Computed values

- B2 ScCu (Pm-3m): PET-OMat-S (machine-learned potential) longitudinal speed of sound in a polycrystal 5.069 km/s, transverse speed of sound in a polycrystal 2.644 km/s, elastic Debye temperature 341.4 K
- rock salt HgTe (#225): optB88-vdW longitudinal speed of sound in a polycrystal 2.778 km/s, transverse speed of sound in a polycrystal 1.294 km/s, elastic Debye temperature 141.3 K [expt.: HgTe (F-43m): longitudinal speed of sound = 2.76 km/s (298 K), Debye temperature = 147 K]
- NbNi₃ (#221), at p = 7.5 GPa: PET-OMat-S (machine-learned potential) longitudinal speed of sound in a polycrystal 5.784 km/s, transverse speed of sound in a polycrystal 2.541 km/s, elastic Debye temperature 371.9 K
- Lu₂CaS₄ (#227): MACE-MPA-0 (machine-learned potential) longitudinal speed of sound in a polycrystal 4.091 km/s, transverse speed of sound in a polycrystal 1.756 km/s, elastic Debye temperature 200.0 K
- HfCu (#221): MACE-MPA-0 (machine-learned potential) longitudinal speed of sound in a polycrystal 3.908 km/s, transverse speed of sound in a polycrystal 1.965 km/s, elastic Debye temperature 255.8 K
- SrTiO3 (P4mm): rigid-ion Morse (force field) (remark: doubtful) longitudinal speed of sound in a polycrystal 7.676 km/s, transverse speed of sound in a polycrystal 4.368 km/s, elastic Debye temperature 630.2 K [expt.: SrTiO3 (Pm-3m): Debye temperature = 515 K (from heat capacity below 9 K, on a single crystal); SrTiO3 (perovskite, Pm-3m): longitudinal speed of sound = 8.029 km/s (298 K, Hill average of single-crystal elastic constants, ultrasonic pulse), transverse speed of sound = 4.77 km/s (isotropic aggregate)]
- Mg2Pb (Fm-3m): r²SCAN longitudinal speed of sound in a polycrystal 3.910 km/s, transverse speed of sound in a polycrystal 2.379 km/s, elastic Debye temperature 261.2 K [expt.: Debye temperature = 244 K (300 K)]
- YAlO₃ (#74): GGA-PBE longitudinal speed of sound in a polycrystal 7.771 km/s, transverse speed of sound in a polycrystal 4.330 km/s, elastic Debye temperature 657.7 K [expt.: YAlO3 (Pnma): longitudinal speed of sound = 8.13 km/s (at room temperature, from the elastic moduli and density); YAlO3 (perovskite structure, Pnma): transverse speed of sound = 4.57 km/s (polycrystal)]
- KBiSn2O6 (Fm-3m): MACE-MPA-0 (machine-learned potential) longitudinal speed of sound in a polycrystal 6.169 km/s, transverse speed of sound in a polycrystal 3.394 km/s, elastic Debye temperature 473.2 K
- MgGdIr₄ (#216): PET-OMat-S (machine-learned potential) longitudinal speed of sound in a polycrystal 4.123 km/s, transverse speed of sound in a polycrystal 1.739 km/s, elastic Debye temperature 225.3 K
- rock-salt ScSe (Fm-3m): MACE-MPA-0 (machine-learned potential) longitudinal speed of sound in a polycrystal 4.944 km/s, transverse speed of sound in a polycrystal 2.755 km/s, elastic Debye temperature 334.6 K
- beta-HgS: LDA longitudinal speed of sound in a polycrystal 3.325 km/s, transverse speed of sound in a polycrystal 1.428 km/s, elastic Debye temperature 164.7 K [expt.: HgS (cinnabar, P3121): longitudinal speed of sound = 2.4 km/s, transverse speed of sound = 1.27 km/s; HgS (phase not stated): Debye temperature = 152 K (calorimetric, extrapolated to 0 K)]
- half-Heusler ZrPdSn: MACE-MPA-0+D3(BJ) (machine-learned potential) longitudinal speed of sound in a polycrystal 4.812 km/s, transverse speed of sound in a polycrystal 2.395 km/s, elastic Debye temperature 289.8 K
- Ga₃AlN₄ (#6): GGA-PBEsol longitudinal speed of sound in a polycrystal 7.883 km/s, transverse speed of sound in a polycrystal 4.487 km/s, elastic Debye temperature 664.7 K
- GaAl₂AsSb₂ (#8): LDA longitudinal speed of sound in a polycrystal 4.831 km/s, transverse speed of sound in a polycrystal 2.770 km/s, elastic Debye temperature 308.9 K
- cubic TiS2 (Fd-3m): PBE+D3(BJ) longitudinal speed of sound in a polycrystal 5.484 km/s, transverse speed of sound in a polycrystal 3.173 km/s, elastic Debye temperature 396.7 K [expt.: TiS2 (P-3m1): Debye temperature = 234 K (calorimetric, from T^3 term, counting one atom per mole, low-temperature heat capacity)]
- Al3Fe (Pm-3m): MACE-MPA-0 (machine-learned potential) longitudinal speed of sound in a polycrystal 6.983 km/s, transverse speed of sound in a polycrystal 3.596 km/s, elastic Debye temperature 497.8 K
- Ca₃Sr (#221): r²SCAN longitudinal speed of sound in a polycrystal 3.718 km/s, transverse speed of sound in a polycrystal 1.999 km/s, elastic Debye temperature 184.8 K
- rock salt SnSe: AM05 longitudinal speed of sound in a polycrystal 3.938 km/s, transverse speed of sound in a polycrystal 2.273 km/s, elastic Debye temperature 252.4 K [expt.: SnSe (Pnma): longitudinal speed of sound = 2730 m/s, or 2.73 km/s (ultrasonic pulse echo), transverse speed of sound = 1250 m/s (ultrasonic pulse echo); SnSe (phase not stated): Debye temperature = 210 K (80 K)]
- HfC (Fm-3m), on the lattice of NbC: PET-OMAD-S (machine-learned potential) longitudinal speed of sound in a polycrystal 6.766 km/s, transverse speed of sound in a polycrystal 3.814 km/s, elastic Debye temperature 567.5 K [expt.: unstrained HfC (Fm-3m): Debye temperature = 549 K (calorimetric, per gram-atom basis, average or preferred value, low-temperature heat capacity)]
- fcc Ru: PET-OMAD-S (machine-learned potential) longitudinal speed of sound in a polycrystal 6.913 km/s, transverse speed of sound in a polycrystal 4.038 km/s, elastic Debye temperature 561.8 K [expt.: Ru (hcp, P63/mmc): longitudinal speed of sound = 6534 m/s, or 6.534 km/s, transverse speed of sound = 3740 m/s; Ru (hexagonal, P63/mmc): Debye temperature = 600 K (approximate)]
- CoTi (#221): EAM (force field) longitudinal speed of sound in a polycrystal 5.199 km/s, transverse speed of sound in a polycrystal 2.190 km/s, elastic Debye temperature 304.6 K [expt.: Debye temperature = 400 K (from elastic constants, quoted from Siethoff)]
- Nb₄C₃N (#221): GGA-PBE longitudinal speed of sound in a polycrystal 8.483 km/s, transverse speed of sound in a polycrystal 4.997 km/s, elastic Debye temperature 738.1 K
- rock salt CdS (#225): WC longitudinal speed of sound in a polycrystal 4.801 km/s, transverse speed of sound in a polycrystal 2.506 km/s, elastic Debye temperature 309.4 K [expt.: CdS (P63mc): longitudinal speed of sound = 4.5 km/s (300 K), transverse speed of sound = 1.76 km/s; CdS (wurtzite, P63mc): Debye temperature = 220 K]
- VIrSi (#216): PET-OMat-S (machine-learned potential) longitudinal speed of sound in a polycrystal 5.375 km/s, transverse speed of sound in a polycrystal 2.775 km/s, elastic Debye temperature 368.3 K
- VMn (Pm-3m): CHGNet 0.3.0 (machine-learned potential) longitudinal speed of sound in a polycrystal 5.660 km/s, transverse speed of sound in a polycrystal 2.106 km/s, elastic Debye temperature 311.6 K
- CdHg3Te4 (P-43m): Stillinger-Weber (force field) longitudinal speed of sound in a polycrystal 2.901 km/s, transverse speed of sound in a polycrystal 1.445 km/s, elastic Debye temperature 149.3 K
- Cd₂C (#225): PET-MAD-S 1.6 (machine-learned potential) longitudinal speed of sound in a polycrystal 4.324 km/s, transverse speed of sound in a polycrystal 2.214 km/s, elastic Debye temperature 290.0 K
- gamma′-Ni₃Al: MACE-MPA-0 (machine-learned potential) longitudinal speed of sound in a polycrystal 5.910 km/s, transverse speed of sound in a polycrystal 3.174 km/s, elastic Debye temperature 470.4 K [expt.: Debye temperature = 438 K (from elastic constants, Leibfried method)]
- B1 GaP: GGA-PBE longitudinal speed of sound in a polycrystal 5.154 km/s, transverse speed of sound in a polycrystal 2.528 km/s, elastic Debye temperature 327.6 K [expt.: GaP (F-43m): longitudinal speed of sound = 6.3 km/s, transverse speed of sound = 3.75 km/s; GaP (sphalerite, F-43m): Debye temperature = 446 K]
- NaCl-type LuN: PET-OMat-S (machine-learned potential) longitudinal speed of sound in a polycrystal 5.361 km/s, transverse speed of sound in a polycrystal 3.405 km/s, elastic Debye temperature 469.0 K
- VZn₃ (#221): MACE-MPA-0 (machine-learned potential) longitudinal speed of sound in a polycrystal 5.438 km/s, transverse speed of sound in a polycrystal 2.999 km/s, elastic Debye temperature 412.4 K